[HSE06+D3] chlorotrifluoromethane (Cmc2_1, #36), 3 GPa (remark: doubtful): conduction-band effective mass = 1.97 mₑ
[HSEsol] intermetallic Ta2Co7 (C2/m, #12): electronic density of states near the Fermi level (within about 0.2 eV) = 0.406 states/eV per atom, spin polarization near the Fermi level = -1.63 %, largest local spin magnetic moment μ_spin = 1.979 Bohr magnetons
[DFT (PBEsol)] Mg2ZnAs2 (Ibam), +3% uniaxial strain along [001]: cell volume per atom = 19.7 Å^3/atom
[DFT (PBEsol)] Mg2Ge3ZnS6 (P2/m, #10), 3 GPa: cell volume per atom = 17.3 Å^3/atom
[SevenNet-0 (machine-learned potential)] intermetallic Fe2MnNi5 (Pmmm, #47) (remark: without LO-TO splitting): highest phonon wavenumber at q = 0 (without LO–TO splitting) = 271 cm-1
[PET-OMat-S (machine-learned potential)] intermetallic OsCoSn4 (I422, #97): elastic modulus C44 = 42.09 GPa, Poisson's ratio (Hill) = 0.308, polycrystalline longitudinal sound velocity = 4.257 km s⁻¹, S-wave velocity of the polycrystalline material = 2.241 km s⁻¹, Debye temperature (elastic) = 277.2 K
[PET-OMAD-S (machine-learned potential)] beta-W-type Nb3In, under biaxial strain of +1% in the (001) plane: elastic strain energy = 2.313 meV per atom, mean in-plane stress (negative in compression) = 2.000 GPa
[DFT (PBEsol)] calcium lanthanum selenide CaLaSe2 (P4/mmm, #123), under biaxial strain of -0.75% in the (001) plane: electronic density of states near the Fermi level (within about 0.2 eV) = 0.336 states/eV per atom, Fermi-surface average of v_F = 7.154 10⁵ m/s, elastic strain energy = 1.868 meV per atom, mean in-plane stress (negative in compression) = -1.382 GPa
[rev-vdW-DF2] tin platinum sulfide SnPt4S10 (C2/m, #12), 1.5 GPa: calculated bandgap = 0.33 eV
[DFT (PBEsol)] magnesium zinc oxide MgZn2O3 (P3m1, #156): minimum optical phonon frequency ω_min at the Γ point (imaginary modes negative) = 54.88 cm-1
[rigid-ion Morse (force field)] SnSiO4 (P312, #149), under biaxial strain of -1.5% in the (0001) plane: cell volume per atom = 19.8 Å^3/atom
[r2SCAN meta-GGA] cesium lithium scandium chloride Cs2LiScCl6 (Fm-3m, #225): cell volume per atom = 27.1 Å^3/atom [experimental value: Cs2LiScCl6 (R-3m): volume 27.66 Å³/atom (diffraction)]
[MACE-MPA-0 (machine-learned potential)] AgPbI3 (Cmcm): minimum optical phonon frequency ω_min at the Γ point (imaginary modes negative) = -34.93 cm-1
[r2SCAN meta-GGA] hafnium zirconium phosphide HfZr3P4 (P-6m2, #187), ordering with P-6m2 symmetry, 20% of pairs unlike: electronic density of states near the Fermi level (within about 0.4 eV) = 0.298 states/eV per atom, total energy with respect to the P-3m1-ordered phase = -1.154 meV per atom
[rev-vdW-DF2] tantalum molybdenum telluride TaMoTe4 (Amm2, #38): cell volume per atom = 26.1 Å^3/atom
[r2SCAN meta-GGA] rubidium titanium bromide Rb2TiBr5 (P4/mmm, #123): mass density = 3.518 g/cm3, mean nearest-neighbour distance = 2.853 Å, length of lattice vector a = 7.565 Å, unit-cell edge length c = 5.099 Å, average distance from the Br site to the atoms in its nearest-neighbour shell = 2.572 Å